According to vdW-DF-cx, the (100) surface of KLaTi2O6 (space group I-42m) (10.9 Å film) has an electron affinity of 3.84 eV.
At the PBE+D3(BJ) level, the (010) surface of GaAl2P2As (space group Imm2) (17.8 Å film) shows an electron affinity of 4.18 eV.
According to DFT-PBEsol, the (11-20) surface plane of 2H-SiC (9.3 Å film, hydrogen-capped) has an electron affinity of 2.35 eV.
According to HSE06@PBE, the (010) surface plane of M'-YTaO4 (space group P2/c, monoclinic) (10.8 Å film) has an electron affinity of 2.78 eV.
At the DFT-PBEsol level, the (10-10) surface of wurtzite MgTe (space group P63mc) (15.8 Å film) shows an electron affinity of 3.48 eV.
At the DFT-r2SCAN level, a nanosheet of Bi2Te2S (space group R3m, rhombohedral) (1 layer) (remark: doubtful) shows an electron affinity of 3.98 eV.
At the DFT-r2SCAN level, a nanosheet of ZrAsBr (space group P3m1, trigonal) (3 layers) (remark: doubtful) shows an electron affinity of 3.52 eV.
At the DFT-PBEsol level, the (11-20) surface plane of InGaAsSb (space group P3m1, trigonal) (4.3 Å film) shows an electron affinity of 3.83 eV.
At the revPBE level, the (110) surface of zinc-blende CdSe (space group F-43m) (4.4 Å film) shows an electron affinity of 3.74 eV. Measurements on CdSe (hexagonal, P63mc) find an electron affinity of 4.95 eV.
According to PBE+D3(BJ), a nanosheet of In3Se2S (space group Cm, monoclinic) (1 layer) has an electron affinity of 4.37 eV.
At the HSE06@PBE level, a nanosheet of In2SeS (space group P63mc, hexagonal) (3 layers) (remark: doubtful) shows an electron affinity of 4.83 eV.
According to HSE06@PBE, the (100) surface plane of Pb3Se2Te (space group Immm, orthorhombic) (8.9 Å film) has an electron affinity of 3.62 eV.
At the DFT (LDA) level, a nanosheet of GeC shows an electron affinity of 3.04 eV.
According to DFT-PBE, the (001) surface plane of tin sulfide SnS2 (space group Fd-3m, cubic) (7.8 Å film) has an electron affinity of 4.99 eV. In experiments on SnS2 (2H polytype, hexagonal layered, P-3m1), the electron affinity is 4.16 eV (single crystal, (001) face, 300 K, IPES and XPS secondary electron cut-off).
According to WC, a nanosheet of Ga6Se3Te2S (remark: doubtful) has an electron affinity of 3.63 eV.
According to LAK, the (010) surface of In2GaSb3 (space group Imm2) (20.3 Å film) has an electron affinity of 4.00 eV.
At the DFT-PBEsol level, the (11-20) surface plane of Ga2NP (space group R3m, rhombohedral) (7.0 Å film) shows an electron affinity of 4.31 eV.
At the DFT-PBEsol level, the (010) surface plane of sinoite (Si2N2O) (11.1 Å film) shows an electron affinity of 3.64 eV.
At the DFT-PBEsol level, the (100) surface of Li3GaAl2O6 (space group C2/m) (13.0 Å film) shows an electron affinity of 2.59 eV.
According to DFT-r2SCAN, a nanosheet of SnBiSbTe4 (space group C2/m, monoclinic) (2 layers) has an electron affinity of 4.26 eV.
At the DFT (LDA) level, a nanosheet of HfSSe (space group P3m1, trigonal) (2 layers) (remark: doubtful) shows an electron affinity of 5.29 eV.
According to DFT-PBEsol, the (11-20) surface of Sc3C2F (space group P-3m1) (8.3 Å film) has an electron affinity of 2.99 eV.
At the DFT-PBEsol level, the (100) surface plane of Sr2MgB2O6 (space group C2/m, monoclinic) (7.9 Å film) shows an electron affinity of 1.06 eV.
According to DFT (LDA), a nanosheet of In6Se5S (remark: doubtful) has an electron affinity of 4.52 eV.